First-principles data

Task: estimate the MACE-MPA-0 (machine-learned potential) result for orthorhombic TiTaPt2AlCu3 (space group Pmm2, No. 25).
Answer: atomic volume 14.5 Å3/atom

Task: estimate the PBEsol result for tetragonal MnRu3Co (space group I4mm, No. 107) (remark: not the ground state).
Answer: atomic volume 12.2 Å3/atom

Task: estimate the PBEsol result for ScHf4Tl5 (space group P4/mmm).
Answer: atomic volume 21.5 Å3/atom

Q: What does rVV10 give for monoclinic C2H2N6O4 (space group P21/c, No. 14) (external pressure of 1.5 GPa)?
A: The atomic volume is 10.1 Å3/atom.
In the lab, C2H2N6O4 (P21/c) at ambient pressure shows a volume of 11.47 Å³/atom (293 K, diffraction).

Task: estimate the r2SCAN result for monoclinic Ag4Au4Al (space group Cm, No. 8) (-2% (001) biaxial strain).
Answer: atomic volume 17.0 Å3/atom

Q: What does SevenNet-0 (machine-learned potential) give for Mn3CoNi4 (space group I4/mmm) (remark: doubtful: it relaxed to a cell whose proportions differ from the given one's by over 8%)?
A: The atomic volume is 11.8 Å3/atom.

Task: estimate the PET-OMAD-S (machine-learned potential) result for orthorhombic Sr2Ga2Se5 (space group Ima2, No. 46).
Answer: atomic volume 26.5 Å3/atom

Task: estimate the EAM (force field) result for orthorhombic TaWCo6 (space group Pmm2, No. 25) (-1% (001) biaxial strain).
Answer: atomic volume 12.1 Å3/atom

Task: estimate the PET-OMAD-S (machine-learned potential) result for Al2TaC2 (space group C2/m) (C2/m order).
Answer: atomic volume 11.7 Å3/atom

Q: What does PBEsol give for Pb5CdSn2Te8 (space group Cm)?
A: The atomic volume is 31.8 Å3/atom.

Q: What does PET-OMAD-S (machine-learned potential) give for trigonal ordered Ga0.5Al0.5P0.5Sb0.5 (space group P3m1, No. 156)?
A: The atomic volume is 24.4 Å3/atom.

Task: estimate the rVV10 result for triclinic C20H17ClN2O4 (space group P1, No. 1) (external pressure of 4 GPa).
Answer: atomic volume 8.3 Å3/atom
As measured, C20H17ClN2O4 (P1) at ambient pressure has a volume of 10.29 Å³/atom (296 K, diffraction).

Q: What does r2SCAN give for trigonal Hg3Zn3Se5Te (space group P3m1, No. 156)?
A: The atomic volume is 27.1 Å3/atom.

Task: estimate the HSE06 result for Fe2Sb3 (space group R-3c) (+0.75% biaxial strain in the (0001) plane) (remark: doubtful).
Answer: atomic volume 22.4 Å3/atom

Q: What does PBEsol give for orthorhombic Fe5CoNi4 (space group Cmmm, No. 65)?
A: The atomic volume is 10.8 Å3/atom.

Task: estimate the PBEsol result for orthorhombic GeBi2S2Te2 (space group Pmm2, No. 25).
Answer: atomic volume 29.2 Å3/atom